Computed values

r²SCAN predicts that kyanite (Al2SiO5) has a formation energy from the elements of -3.2 eV per atom. As measured, it has a formation enthalpy of -2590 kJ/mol, or -3.36 eV/atom (298.15 K, solution calorimetry and heat capacities). r²SCAN predicts that CaLaCu4 in Imm2 has a formation energy from the elements of -0.1 eV per atom. r2SCAN+U predicts that copper vanadium oxide (Cu3VO4) in P-1, #2 has a formation energy from the elements of -1.3 eV per atom. r2SCAN+U predicts that calcium osmium oxide (Ca2Os2O7) in Fd-3m, #227 has a formation energy from the elements of -2.0 eV per atom. r²SCAN predicts that Ta2WS6 in P63/mcm has a formation energy from the elements of -1.1 eV per atom. r²SCAN predicts that Hf11Ti35BeAl intermetallic in Pm, #6 has a formation energy from the elements of 0.0 eV per atom. r²SCAN gives GaSi3O3N3 in P-6m2, #187 a formation energy from the elements of -1.7 eV per atom. r2SCAN+rVV10 gives sodium molybdenum arsenide (NaMoAs) in P6_3/m, #176 a formation energy from the elements of -0.3 eV per atom. GGA-PBEsol gives Pr3Si2B15 in Pmma, #51 a formation energy from the elements of -0.4 eV per atom. r²SCAN predicts that bismuth tin oxide (Bi2Sn2O7) in P2_12_12_1, #19 has a formation energy from the elements of -1.6 eV per atom. r2SCAN+D4 predicts that copper rhodium telluride (CuRhTe2) in P-3m1, #164 (without spin polarization) has a formation energy from the elements of -0.2 eV per atom. r²SCAN gives mercury titanium oxide (HgTiO3) in P-1, #2 a formation energy from the elements of -2.1 eV per atom. r2SCAN+D4 gives Lu4Hf3S12 in P-3 a formation energy from the elements of -2.0 eV per atom. r2SCAN+U predicts that RhTiVO6 in P42nm has a formation energy from the elements of -2.3 eV per atom. r²SCAN gives rutile-type CrO2 a formation energy from the elements of -2.2 eV per atom. Experimentally, it has a formation enthalpy of -610 kJ/mol, or -2.1 eV/atom (298 K). r²SCAN predicts that AgIr2P2Cl in P4/nmm, #129 has a formation energy from the elements of -0.5 eV per atom. r²SCAN gives V6RhCrMg4O16 in R-3m, #166 a formation energy from the elements of -2.6 eV per atom. r²SCAN gives NiSi2B29As31 in Cm, #8 a formation energy from the elements of -0.1 eV per atom. HSE06+D3 predicts that Mg5TeSe4 in R3m has a formation energy from the elements of -1.4 eV per atom. r²SCAN predicts that ScTa2C3 in Immm has a formation energy from the elements of -0.8 eV per atom. r²SCAN predicts that lithium thallium zirconium sulfide (LiTlZr2S4) in R-3m, #166 has a formation energy from the elements of -1.6 eV per atom. r²SCAN gives uranium hafnium carbide (UHf3C4) in Cmmm, #65 a formation energy from the elements of -0.9 eV per atom. r2SCAN+rVV10 predicts that In9RbAs8Te2 in P4_2/mmc, #131 has a formation energy from the elements of -0.5 eV per atom. r2SCAN+rVV10 gives Ag3In2P3O12 in C2/c, #15 a formation energy from the elements of -1.9 eV per atom. r2SCAN+rVV10 gives Bi2Zn2Sb4Te4Se2S5 in P-3m1 a formation energy from the elements of -0.4 eV per atom. r2SCAN+U+rVV10 predicts that calcium nickel vanadium oxide (Ca5Ni4V6O24) in I4_122, #98 has a formation energy from the elements of -2.5 eV per atom. r²SCAN gives cadmium aluminum oxide (CdAl2O4) in R-3m, #166 a formation energy from the elements of -2.5 eV per atom. Experimentally, CdAl2O4 (Fd-3m) has a formation enthalpy of -1917 kJ/mol (298 K, Kubaschewski's thermochemical tables). r2SCAN+rVV10 gives CsBI4 in F-43m, #216 a formation energy from the elements of -0.6 eV per atom. r²SCAN predicts that yttrium bismuth rhodium selenide (Y12Bi3RhSe8) in C2/m, #12 has a formation energy from the elements of -1.7 eV per atom. r²SCAN predicts that cobalt nickel arsenide (CoNi3As8) in R-3, #148 has a formation energy from the elements of -0.2 eV per atom. GGA-PBEsol predicts that Ca3TeO6 in R-3, #148 has a formation energy from the elements of -2.5 eV per atom. r²SCAN predicts that ZnScGaTiO6 in P21/m has a formation energy from the elements of -2.7 eV per atom.